## BePbS2 (R3m)
PBE results
theoretical smallest direct gap: 1.001 eV

## NiAg3 (P4/mmm), -0.5% uniaxial strain along [110]
WC results
theoretical band gap: 0.00 eV

## ClCs (Pm-3m), -3% biaxial strain in the (110) plane
GW (G0W0@LDA) results
theoretical smallest direct gap: 7.558 eV
observed: unstrained ClCs (Pm-3m): band gap 8.1 eV

## ordered Hf0.8Ti0.2N (C2/m)
PBEsol results
density of states within about 0.2 eV of the Fermi level: 0.351 states/eV per atom

## BaGeHf (P4/nmm)
PBE results
volume: 34.4 Å³ per atom

## BiGeSb3Te7 (P3m1), +3% biaxial strain in the (0001) plane
rev-vdW-DF2 results
energy relative to the unstrained cell: 11.50 meV/atom
mean in-plane stress, positive in tension: 1.874 GPa

## Ag2S (Cmcm), started as Cmc21
PBEsol results
formation energy: -0.04 eV per atom
observed: Ag2S (acanthite, P21/c): formation enthalpy -32 kJ/mol (298.15 K)

## L12 Co3Ta (Pm-3m)
r2SCAN results
density of states within about 0.2 eV of the Fermi level: 0.814 states/eV per atom
mean Fermi velocity: 2.841 10⁵ m/s

## CdGa2S4 (Fd-3m)
PET-OMat-S (machine-learned potential) results
formation energy: -0.57 eV per atom

## HgTe (P3221)
PBE results
lattice constant a: 4.741 Å
lattice constant c: 10.40 Å
density: 8.072 g/cm³
mean distance to the nearest neighbour: 2.737 Å
observed: HgTe (coloradoite, F-43m): density 8.07 g/cm³ (natural mineral)

## Fe3Co10Pt (P3m1)
EAM (force field) results
volume: 11.4 Å³ per atom

## HfWO4 (P4/mmm), +0.75% uniaxial strain along [001]
PBE results
density of states within about 0.2 eV of the Fermi level: 0.737 states/eV per atom

## ZrGeSi2O8 (P3), at 4 GPa
PBE0@PBE results
theoretical band gap: 7.35 eV

## CdSSeZn (P3m1)
LDA results
electron effective mass: 0.09 electron masses

## MoO9W2 (Cmmm)
PBE results
remark: doubtful
electron effective mass: 0.23 electron masses

## Ge3Se2SnTe2 (Pm)
rev-vdW-DF2 results
theoretical smallest direct gap: 0.573 eV

## Al7As2N2P3 (Cm)
LDA results
formation energy: -0.71 eV per atom

## PtFe (R-3m), +3% shear strain between [0001] and [1-100]
PBE results
mean distance to the nearest neighbour: 2.679 Å
shortest distance from Fe to its first shell of neighbours: 2.679 Å
longest distance from Fe to its first shell of neighbours: 2.736 Å

## γ-CuTi, at 3 GPa
PBEsol results
volume: 13.6 Å³ per atom
observed: CuTi (P4/nmm) at ambient pressure: volume 14.22 Å³/atom (diffraction)

## Cu3Rb2S4 (Fmmm)
PBEsol results
density of states within about 0.2 eV of the Fermi level: 0.869 states/eV per atom

## Hf2O8TiZr (Cmmm), +2.4% biaxial strain in the (010) plane
PET-OMat-S (machine-learned potential) results
energy relative to the unstrained cell: 21.89 meV/atom
mean in-plane stress, positive in tension: 11.34 GPa

## NNbO (I41md), +2% uniaxial strain along [110]
WC results
volume: 13.2 Å³ per atom
observed: unstrained NNbO (P21/c): volume 10.65 Å³/atom (diffraction)

## GaInSSe (P-6m2)
MACE-MPA-0+D3(BJ) (machine-learned potential) results
shear modulus (Hill average): 15.74 GPa
Young's modulus (Hill average): 39.73 GPa
elastic constant C11: 73.64 GPa
elastic constant C12: 28.42 GPa
elastic constant C13: 10.70 GPa
elastic constant C33: 32.16 GPa

## AsTi (Fm-3m)
r2SCAN results
volume: 17.3 Å³ per atom